* inverse perovskite Sr3GeO (#62): r²SCAN a 7.155 angstrom, unit-cell edge length b 10.11 angstrom, length of lattice vector c 7.131 angstrom [experimental value: a = 7.15, b = 10.1, c = 7.13 Å (X-ray diffraction, on the paper's own axes)]
* MoW4Nb3 (#99): MACE-MPA-0 (machine-learned potential) C44 47.45 GPa, polycrystalline Poisson's ratio ν (Hill average) 0.369, speed of sound (longitudinal, polycrystalline) 5.263 km/s, polycrystalline shear wave velocity 2.396 km/s, Debye temperature derived from elastic moduli 314.0 K
* ordered Cd0.2Hg0.8Se0.4Te0.6(100) (#119), 9.0 Å thick: r2SCAN+D4 calculated band gap 0.86 eV
* ordered Cd0.875Zn0.125Se0.625Te0.375 (#6), As_Se defect (site 2 of 5), substituted fraction x = 1/10: HSE06 (remark: doubtful) calculated largest energy gap near the Fermi level 0.927 eV, net μ_spin per cell 0.000 μB, largest atomic spin magnetic moment 0.000 μB
* RuMnLaP2 (#119), P_i (q = 0) defect, 25-atom supercell, referenced to the pure elements: TM (remark: doubtful: it includes the strain energy of another functional's geometry) defect formation energy 1.72 eV
* tetragonal AlPt3 (#127), Ag_Pt defect (site 2 of 3), substituted fraction x = 1/24: r2SCAN+SOC density of electronic states g(E) within roughly 0.4 eV on either side of the Fermi level 0.481 states/eV per atom
* AmOCl (P4/nmm), neutral Cl vacancy, 24-atom cell: GGA-PBEsol net μ_spin per cell 49 μB, largest atomic spin magnetic moment 5.445 μB
* Ga2Sc4O(100) (#139), 4.2 Å thick: HSE06 calculated band gap 0.42 eV